DFT results

AlB2-type LuB2 (No. 191), (0001)-plane biaxial strain: -1%
functional: DFT-r2SCAN
lattice constant a: 3.204 Å
lattice constant c: 3.714 Å
density: 9.886 g/cm³
mean distance to the nearest neighbour: 2.107 Å
shortest distance from B to its first shell of neighbours: 1.850 Å
longest distance from B to its first shell of neighbours: 1.850 Å
observed: unstrained LuB2 (P6/mmm): density 9.656 g/cm³ (X-ray density); unstrained LuB2 (hexagonal, P6/mmm): a = 3.246, c = 3.704 Å

TbNiSb (No. 216)
functional: DFT (LDA)
lattice constant a: 6.218 Å
density: 9.374 g/cm³
mean distance to the nearest neighbour: 2.693 Å
observed: a = 6.327 Å (diffraction)

AuAlSbCl (No. 160), under 1.5 GPa pressure
functional: DFT-PBE
lattice constant a: 4.050 Å
density: 6.569 g/cm³
mean distance to the nearest neighbour: 2.737 Å
mean distance from the Al site to its 6 nearest neighbours: 2.796 Å

HgMnTe2 (No. 115), (001)-plane biaxial strain: -1.5%
functional: DFT-PBE
lattice constant a: 4.501 Å
lattice constant c: 6.547 Å
density: 6.393 g/cm³
mean distance to the nearest neighbour: 2.744 Å
shortest distance from Te to its first shell of neighbours: 2.703 Å
longest distance from Te to its first shell of neighbours: 2.868 Å

CsOs2O6 (Fd-3m)
functional: DFT-r2SCAN
lattice constant a: 10.19 Å
density: 7.649 g/cm³
mean distance to the nearest neighbour: 2.055 Å
observed: a = 10.148 Å (beta-pyrochlore, cubic, 300 K, powder XRD)

TiSnSe4, isolated sheet
functional: DFT-PBE
lattice constant a: 3.643 Å
lattice constant b: 6.623 Å
mean distance to the nearest neighbour: 2.614 Å
height between the outermost atoms: 3.161 Å
shortest distance from Sn to its first shell of neighbours: 2.719 Å
longest distance from Sn to its first shell of neighbours: 2.770 Å

ZnSn3O4 (No. 107), uniaxial strain ε = -2% along [001]
functional: PBE+D3(BJ)
lattice constant a: 5.449 Å
lattice constant c: 9.029 Å
density: 6.014 g/cm³
mean distance to the nearest neighbour: 2.102 Å
shortest distance from Zn to its first shell of neighbours: 2.023 Å
longest distance from Zn to its first shell of neighbours: 2.023 Å

WMo (No. 67)
functional: DFT-PBEsol
lattice constant a: 3.138 Å
lattice constant b: 4.443 Å
lattice constant c: 8.890 Å
density: 15.00 g/cm³
mean distance to the nearest neighbour: 2.713 Å
shortest distance from W to its first shell of neighbours: 2.720 Å

RbAgF3 (No. 221), uniaxial strain ε = -0.5% along [111]
functional: DFT (LDA)
lattice constant a: 4.256 Å
density: 5.394 g/cm³
mean distance to the nearest neighbour: 2.303 Å
shortest distance from Rb to its first shell of neighbours: 3.002 Å
longest distance from Rb to its first shell of neighbours: 3.016 Å
mean transverse strain: 0.207 %

Pt3Zn3Sn2 (No. 25)
functional: DFT-r2SCAN
lattice constant a: 4.806 Å
lattice constant b: 5.982 Å
lattice constant c: 4.643 Å
density: 12.68 g/cm³
mean distance to the nearest neighbour: 2.650 Å
shortest distance from Sn to its first shell of neighbours: 2.698 Å

NaBiTi2O6 (P4/mmm)
functional: DFT-r2SCAN
lattice constant a: 3.865 Å
lattice constant c: 7.775 Å
density: 6.059 g/cm³
mean distance to the nearest neighbour: 2.080 Å
shortest distance from Bi to another atom: 2.648 Å
observed: Na0.5Bi0.5TiO3 (alloy, rhombohedral perovskite, R3c): density 6.01 g/cm³ (ceramic, X-ray density, powder XRD Rietveld)

SnGeS4, isolated sheet, uniaxial ΔL/L0 = +2% along the in-plane direction orthogonal to a shortest lattice vector
functional: DFT-PBE
lattice constant a: 3.552 Å
lattice constant b: 6.322 Å
mean distance to the nearest neighbour: 2.485 Å
height between the outermost atoms: 2.894 Å
shortest distance from S to its first shell of neighbours: 2.465 Å
longest distance from S to its first shell of neighbours: 2.610 Å